First-principles data

compound; symmetry; method; volume per atom [A^3/atom]; expt.
MnP-type PdGe; Pnma; DFT (PBEsol); 16; volume 15.75 Å³/atom (diffraction)
CdCuAl4O8; F-43m; DFT (PBE); 10; -